CoBC [P-6m2]; RPBE; density of states within about 0.2 eV of the Fermi level 1.026 states/eV per atom; mean Fermi velocity 1.872 10⁵ m/s; spin polarisation near the Fermi level -88.04 %; largest spin moment on one atom 1.635 μB
MnCuTe2 [P-3m1]; DFT-PBE; density of states within about 0.2 eV of the Fermi level 0.481 states/eV per atom; largest spin moment on one atom 3.727 μB
Mg2AsCl [R3m, #160], +3% biaxial strain in the (0001) plane; PET-OMat-S+D3(BJ) (machine-learned potential); volume 26.1 Å³/atom
monoclinic lithium zirconium oxide [C2/c, #15]; HSE06@PBE; theoretical band gap 5.84 eV [observed: smallest direct gap = 5.5 eV (powder, UV-vis diffuse reflectance)]
AlB3N4 [Pm, #6]; DFT (LDA); hole mass (harmonic mean over directions) 0.969 m_e
α-elemental thallium; DFT (LDA); density of states within about 0.2 eV of the Fermi level 0.406 states/eV per atom; Drude plasma energy (mean over directions) 7.989 eV; Drude plasma energy (in the basal plane) 7.473 eV; Drude plasma energy (along c) 8.932 eV; resistivity times mean free path, ρλ (mean over directions) 10.59 10⁻¹⁶ Ω m²; resistivity times mean free path, ρλ (in the basal plane) 12.09 10⁻¹⁶ Ω m²
Sc2AlGaO6 [R3]; DFT (LDA) (remark: doubtful); hole mass (harmonic mean over directions) 2.533 m_e
ordered InAs0.125P0.125Sb0.75 [Imm2, #44], +1.5% uniaxial strain along [100], other dimensions held; DFT-r2SCAN; energy relative to the unstrained cell 1.774 meV/atom; uniaxial stress, positive in tension 1.147 GPa
cadmium monoxide [P4/nmm, #129], on the lattice of SnO; DFT-PBEsol; density of states within about 0.2 eV of the Fermi level 0.609 states/eV per atom
defect chalcopyrite ZnGa2S4 [I-4]; DFT-PBE; formation energy -0.73 eV/atom
Ga2Al3N3Sb2 [R3m, #160]; SevenNet-l3i5 (machine-learned potential); formation energy -0.36 eV/atom
Zn3GdAs3 [Pnma, #62]; PBE+U; magnetic moment 1.00 μB/atom
Pt3Ga2Sn2 [Cm]; SevenNet-l3i5 (machine-learned potential) (remark: without LO-TO splitting); highest zone-center phonon 205 cm-1
SnGe3O8 [Immm], -1.2% uniaxial strain along [010]; rigid-ion Morse (force field); volume 10.0 Å³/atom
NiFe2 [I4/mmm, #139], at 1.5 GPa; DFT-PBE; density of states within about 0.2 eV of the Fermi level 0.805 states/eV per atom; mean Fermi velocity 3.609 10⁵ m/s; spin polarisation near the Fermi level -35.50 %; largest spin moment on one atom 2.528 μB
ordered Si0.5Ge0.5 [Cm, #8], +3% uniaxial strain along [100]; GFN1-xTB (tight binding); energy relative to the unstrained cell 7.645 meV/atom; uniaxial stress, positive in tension 3.283 GPa
hafnium(IV) silicate [Cmmm, #65], on the lattice of GeSiO4; GW (G0W0 from PBE); theoretical band gap 3.95 eV [observed: unstrained HfSiO4 (amorphous): band gap = 6.0 eV]
ordered Cd0.5Zn0.5S [P-4m2, #115]; HSE06@PBE; theoretical band gap 2.64 eV
PtNiCoFe [P4/mmm, #123]; DFT-PBEsol; density 12.79 g/cm³; mean distance to the nearest neighbour 2.503 Å; lattice constant a 3.670 Å; lattice constant c 7.106 Å; mean distance from the Co site to its 12 nearest neighbours 2.569 Å
SnCoCuAg [Pmm2, #25]; LAK; density of states within about 0.2 eV of the Fermi level 0.328 states/eV per atom
AlBP2 [Pm, #6]; DFT (LDA); theoretical smallest direct gap 0.545 eV
ordered InSe0.75S0.25 [P3m1, #156]; DFT (LDA); bulk modulus 30 GPa
V2FeMn2O8 [Cmce, #64]; DFT-r2SCAN; largest spin moment on one atom 4.450 μB
wurtzite AlP [P63mc]; GW (G0W0 from PBE); theoretical smallest direct gap 3.449 eV [observed: AlP (F-43m): smallest direct gap = 3.62 eV (experimental value from Madelung's handbook)]
ordered Hf0.5Ti0.5S2 [P-3m1, #164], +2.4% uniaxial strain along [0001]; HSE03; theoretical band gap 0.84 eV
ordered Sr0.5Ca0.5TiO3 [I-42m, #121]; r2SCAN+D3(BJ)-ATM; lowest optical phonon at the zone centre (negative if imaginary) -84.13 cm⁻¹; mean electronic relative permittivity 5.645; long-wavelength refractive index (mean over directions) 2.376; birefringence (extraordinary less ordinary index) 0.011
ordered Mg0.5Hg0.5S [R3m, #160]; r2SCAN+rVV10; formation energy -0.80 eV/atom
AlGaNP [P3m1, #156]; DFT-PBEsol; shear modulus (Hill average) 62.08 GPa; Young's modulus (Hill average) 158.6 GPa; elastic constant C11 203.6 GPa; elastic constant C12 82.23 GPa; elastic constant C13 61.11 GPa; elastic constant C33 254.2 GPa
boron subarsenide (B6As); HSE06@PBE; theoretical smallest direct gap 3.429 eV [observed: B6As (R-3m): smallest direct gap = 3.46 eV (film, room-temperature spectroscopic ellipsometry)]
ordered Sn0.1Si0.9 [I-4m2, #119]; GFN1-xTB (tight binding) (remark: without LO-TO splitting); highest zone-center phonon 458 cm-1
PtSnTe4, 2D sheet; DFT-PBEsol; work function 4.83 eV
SnHfZn2O6 [R3, #146]; DFT-PBE; lattice constant a 5.340 Å; lattice constant c 14.41 Å; density 7.335 g/cm³; mean distance to the nearest neighbour 2.005 Å